{"formula": "orthorhombic lutetium chromite", "case": "+1% equibiaxial strain in (001)", "xc": "PBEsol", "remark": "not the ground state", "lattice constant a [Å]": 5.549, "lattice constant b [Å]": 7.500, "lattice constant c [Å]": 5.074, "density [g/cm³]": 8.648, "mean distance to the nearest neighbour [Å]": 2.016, "shortest distance from Lu to its first shell of neighbours [Å]": 2.169, "observed": "LuCrO3 (orthorhombic perovskite (GdFeO3 type), Pnma): a = 5.502, b = 7.481, c = 5.179 Å (295 K, Pnma setting, neutron powder diffraction, on the paper's own axes)"}
{"formula": "orthorhombic MoFe", "sg": "Cmme", "case": "uniaxially strained by +1% along [100]", "xc": "PBEsol", "lattice constant a [Å]": 3.134, "lattice constant b [Å]": 4.155, "lattice constant c [Å]": 8.173, "density [g/cm³]": 9.474, "mean distance to the nearest neighbour [Å]": 2.487, "shortest distance from Mo to its first shell of neighbours [Å]": 2.567, "observed": "unstrained MoFe (P42/mnm): density = 9 g/cm³"}
{"formula": "monoclinic ordered Zr0.4Ti0.6N", "sg": "C2/m", "case": "+0.75% equibiaxial strain in (001)", "xc": "PBE", "lattice constant a [Å]": 10.41, "lattice constant b [Å]": 3.131, "lattice constant c [Å]": 7.617, "density [g/cm³]": 6.096, "mean distance to the nearest neighbour [Å]": 2.147, "shortest distance from Ti to its first shell of neighbours [Å]": 2.126}
{"formula": "monoclinic Sn4GeSi7", "sg": "Cm", "xc": "r2SCAN", "lattice constant a [Å]": 18.04, "lattice constant b [Å]": 4.108, "lattice constant c [Å]": 8.291, "density [g/cm³]": 4.139, "mean distance to the nearest neighbour [Å]": 2.461, "β of the conventional cell [°]": 103.7}